We ran HSE06 hybrid DFT on CuAlSe2 (P42/m) and found that its calculated energy band gap is 3.77 eV. In the lab, CuAlSe2 (I-42d) shows a band gap of 2.67 eV (295 K).
When MgTe (R-3m) (-2% uniaxial strain along [11-20]) is calculated with vdW-DF, the min. optical phonon freq. at Γ (imag. as negative) is 60.80 1/cm.
When tetragonal CaMgAl (#129) (at p = 2 GPa) is calculated with HSE06 hybrid DFT (remark: doubtful), the mean density of states in a window of roughly ±0.2 eV centred on EF is 0.399 states/eV per atom.
We ran evGW0@r²SCAN on rhombohedral BaTiO3 (uniaxially strained by +1.5% along [11-20]) and found that its calculated direct gap Eg,dir is 4.667 eV. As measured, unstrained BaTiO3 (P4mm) has a smallest direct gap of 3.05 eV (298 K, optical absorption).
We ran HSE06 hybrid DFT on hexagonal VNbC2 (#187) (lattice fixed to that of TaNbC2) (remark: without LO-TO splitting) and found that its highest phonon wavenumber at q = 0 (without LO–TO splitting) is 665 1/cm.
When cubic V6RhPd (#200) is calculated with SCAN, the mean density of states in a window of roughly ±0.2 eV centred on EF is 1.083 states/eV per atom.
We ran PET-OMat-S (machine-learned potential) on monoclinic BaScCuTe3 (#11) (remark: without LO-TO splitting) and found that its highest phonon wavenumber at q = 0 (without LO–TO splitting) is 218 1/cm.
We ran PET-MAD-S 1.6 (machine-learned potential) on triclinic SnPbAuI7 (#1) and found that its enthalpy of formation is -0.58 eV per atom.
When tetragonal HfCuZn6 (#123) is calculated with DFT-LDA, the mean density of states in a window of roughly ±0.2 eV centred on EF is 0.281 states/eV per atom.
When tetragonal Hf2RhAu3 (#99) (uniaxially strained by +1% along [110]) is calculated with HSE06 hybrid DFT, the calculated energy band gap is 0.00 eV.
When L12 FePt3 (#221) (ε_biax = -0.8% in the (001) plane) is calculated with r²SCAN+rVV10 (remark: not the ground state), the calculated energy band gap is 0.00 eV.
When tetragonal SrPt2GeAl (#119) is calculated with HSE06 hybrid DFT, the min. optical phonon freq. at Γ (imag. as negative) is 91.92 1/cm.
We ran B1WC on monoclinic InSe and found that its calculated energy band gap is 1.71 eV. As measured, InSe (phase not stated) has a band gap of 1.2 eV (direct, bulk).
When monoclinic BaSn2O3 (#15) is calculated with r2SCAN meta-GGA, the enthalpy of formation is -1.97 eV per atom.
When monoclinic BaP3 (#12) is calculated with PET-OMat-S (machine-learned potential) (remark: without LO-TO splitting), the highest phonon wavenumber at q = 0 (without LO–TO splitting) is 423 1/cm.
When monoclinic ZrTa2W3 (#10) (lattice fixed to that of TiTa2W3) is calculated with AM05, the mean density of states in a window of roughly ±0.2 eV centred on EF is 0.964 states/eV per atom.
We ran mBEEF on Cr2Ni (Fmmm) and found that its mean density of states in a window of roughly ±0.2 eV centred on EF is 0.795 states/eV per atom and its average Fermi velocity is 3.699 10⁵ m/s.
We ran GGA-PBEsol on monoclinic Zn4SbPN6 (#8) and found that its cell volume per atom is 11.6 Å^3/atom.
When monoclinic Ta10CoIr (#12) is calculated with DFT-LDA, the mean density of states in a window of roughly ±0.4 eV centred on EF is 0.782 states/eV per atom, the spin polarization near the Fermi level is 1.24 % and the max. atomic spin moment ms is 0.467 μB.
When trigonal TlBiCl6 (#149) is calculated with r²SCAN+D3(BJ), the electron effective mass m* is 0.89 m₀.
We ran r2SCAN meta-GGA on tetragonal CsKH2I4 (#97) and found that its mass density is 3.583 g cm⁻³, its average nearest-neighbor distance is 2.400 Å, its a is 8.252 Å, its c is 9.280 Å and its K-site bond length averaged over the 8 nearest neighbours is 3.860 Å.
We ran Vashishta (force field) on coesite (SiO2) (C2/c) (-1% biaxial strain in the (010) plane) and found that its cell volume per atom is 11.6 Å^3/atom. Measurements on unstrained SiO2 (C2/c) find a volume of 11.38 Å³/atom (diffraction).
We ran GW (G0W0@r²SCAN) on orthorhombic Cu2SiTe3 (#36) and found that its calculated energy band gap is 0.65 eV.
When TlSbF6 (R-3m) (+1.5% shear strain between [1-100] and [11-20]) is calculated with r2SCAN meta-GGA, the min. optical phonon freq. at Γ (imag. as negative) is 30.52 1/cm, the average electronic part of the relative permittivity is 2.355 and the directionally averaged long-wavelength refractive index is 1.534.